CaPbZrTiO6 [Aem2] by GGA-PBEsol (remark: doubtful) => electron effective mass 0.80 m₀
rhombohedral NiSe by LDA (remark: doubtful: it includes the strain energy of another functional's geometry) => formation energy from the elements -0.3 eV atom⁻¹; vs measured: NiSe (phase not stated): formation enthalpy -74.9 kJ/mol (298 K)
Ag2Bi [P6/mmm] by PET-OMAD-S (machine-learned potential) => elastic modulus C44 13.05 GPa, VRH Poisson's ratio 0.394, longitudinal sound speed in the polycrystalline material 3.089 km/s, polycrystalline transverse sound velocity 1.294 km/s, Debye temperature from elastic wave velocities 157.2 K
HoSb [Fm-3m] by GGA-PBEsol => atomic volume 29 Å3/atom; vs measured: volume 28.79 Å³/atom (diffraction)
ordered Hf0.75Zr0.25O2 [Amm2], +0.8% (001) biaxial strain by HSE06@PBE => calculated minimum vertical band gap 6.379 eV
Ag2YInSe4 [I-4] by SevenNet-l3i5 (machine-learned potential) (remark: without LO-TO splitting) => highest phonon wavenumber at q = 0 (without LO–TO splitting) 209 cm^-1
TaWSe4 [P-6m2], keeping the TaWS4 lattice by r²SCAN => density of electronic states g(E) within roughly 0.2 eV on either side of the Fermi level 0.432 states/eV per atom
Cs2LaLuS4 [C2/m] by HSE06@PBE => calculated minimum vertical band gap 3.265 eV
Fe5CoNi4 [C2/m], shear strain of +6.75% between the [010] and [001] directions by GGA-PBEsol => magnetic moment per atom 1.7 Bohr magnetons per atom
TaMo3S8 [P-6m2], -0.5% (0001) biaxial strain by r2SCAN+D3(BJ) => strain along the (0001) plane normal 0.162 %
Al3As2Sb [P3m1] by revPBE+D3(BJ) => electron effective mass 0.32 m₀
KBiTe2 [R-3m], -0.8% (0001) biaxial strain by SevenNet-l3i5 (machine-learned potential) => atomic volume 38 Å3/atom
antifluorite K2O [Fm-3m] by GGA-PBEsol (remark: without LO-TO splitting) => highest phonon wavenumber at q = 0 (without LO–TO splitting) 206 cm^-1
TaCrN2 [Imm2], keeping the TaWN2 lattice by WC => density of electronic states g(E) within roughly 0.2 eV on either side of the Fermi level 0.510 states/eV per atom, average Fermi velocity 1.986 10⁵ m/s, spin polarisation near the Fermi level 80.79 %, maximum local spin moment 1.206 μB
ordered Sn0.5Ge0.5Se [R-3m], biaxially strained by +3% in the (11-20) plane, cell otherwise fixed by GGA-PBE => average nearest-neighbor distance 2.937 Å, shortest Ge–neighbor distance in the first coordination shell 2.901 Å, longest Ge–X distance (X = first-shell neighbor) 2.948 Å
TaNO [C2/m] by r²SCAN => formation energy from the elements -2.2 eV atom⁻¹